First-principles data

Crystal, Space group, System, measured, Theory, Volume [A^3/atom]
Na4Cu2O3, Cmcm, -, -, r²SCAN+U, 13.4
barium selenide Ba2Se3, I41md, -, -, r²SCAN+rVV10, 31.7
Ti3GeO, Cmcm, -, -, r2SCAN meta-GGA, 13.3
intermetallic WBe2, P63/mmc, -, -, r2SCAN meta-GGA, 10.4
Mg4HfN4, P2/m, -, -, r2SCAN meta-GGA, 12.6
SrZnOTe, P63mc, -, -, r2SCAN meta-GGA, 23.5
cesium copper titanium selenide Cs2Cu2TiSe4, P42/mcm, -, "volume 27.08 Å³/atom (153 K, diffraction)", r²SCAN+rVV10, 26.9
calcium tin telluride CaSn4Te5, P4/nmm, -, -, r²SCAN+rVV10, 31.9
intermetallic Li2HfPt3Be12, Imm2, -, -, DFT (PBEsol), 9.9
tungsten molybdenum nitride WMoN, P-421m, -, -, DFT (PBEsol), 11.8
intermetallic Rb2GaAlSn4, I-42d, -, -, r2SCAN meta-GGA, 30.8
Zn2ZrTiN4, Pc, -, -, r2SCAN meta-GGA, 11.5
vanadium molybdenum oxide V2MoO8, Cmm2, NM calculation, -, r²SCAN+rVV10, 11.1
Y2CF2, R-3m, -, -, r2SCAN meta-GGA, 15.0
BaNdMgTaO6, P21, -, -, r2SCAN meta-GGA, 13.0
PtGeSe, Pca21, -, volume 18.24 Å³/atom (diffraction), HSE06 hybrid DFT, 18.3